First-principles data

orthorhombic FeCoNi2 (No. 47)
functional: SevenNet-0 (machine-learned potential)
G_VRH: 50.99 GPa
Young's modulus E in the Hill approximation: 136.7 GPa
Poisson's ratio from the Hill-averaged bulk and shear moduli: 0.340
polycrystalline P-wave velocity: 4.896 km s⁻¹
transverse sound velocity v_t of the polycrystalline aggregate: 2.411 km s⁻¹
θ_D^el: 362.5 K

orthorhombic SrHfO3 (No. 63)
functional: r²SCAN
crystallographic density D_x: 7.676 g/cm³
average nearest-neighbor distance: 2.180 angstrom
a-axis length: 8.114 angstrom
b-axis lattice constant: 8.214 angstrom
cell length c: 8.155 angstrom
minimum distance from Hf to any other atom: 2.069 angstrom
expt.: SrHfO3 (orthorhombic perovskite, Pnma): density 7.6 g/cm³

tetragonal ScInAl2N4 (No. 82)
functional: GGA-PBEsol
mean atomic volume: 12.5 A^3/atom

tetragonal YTaO4 (No. 119)
functional: GGA-PBE
remark: without LO-TO splitting
highest Γ-point phonon frequency: 688 cm⁻¹
expt.: YTaO4 (C2/c): highest zone-centre phonon 825 cm⁻¹ (powder, Raman at room temperature)

orthorhombic Bi2Co4O9 (No. 55)
functional: PBE+U
magnetization M: 0.00 μ_B/atom

η-MgZn2
functional: TPSS
remark: doubtful
electronic density of states near the Fermi level (within about 0.4 eV): 0.263 states/eV per atom

orthorhombic TiWO5 (No. 31)
functional: GGA-PBE
theoretical VBM–CBM gap: 1.23 eV

In3Ga (Cmmm), -1.5% biaxial strain in the (100) plane
functional: PET-OMat-S (machine-learned potential)
elastic strain energy: 1.336 meV/atom
average in-plane normal stress (+ tensile, − compressive): -0.541 GPa

trigonal ScGe2SbSe5 (No. 156)
functional: rev-vdW-DF2
mean atomic volume: 24.0 A^3/atom

monoclinic AgBi2S3Br (No. 11), uniaxial strain ∥ [100]: +1.2%
functional: MS2
remark: doubtful
hole effective mass (harmonic mean over directions): 0.511 m_0

Sb2Te3, sheet
functional: LAK
electron affinity χ: 4.27 eV

WMoS2Se2, two-dimensional structure
functional: GGA-PBEsol
wavenumber of the lowest-lying optical phonon at the Brillouin zone centre (negative if imaginary): 116.5 cm⁻¹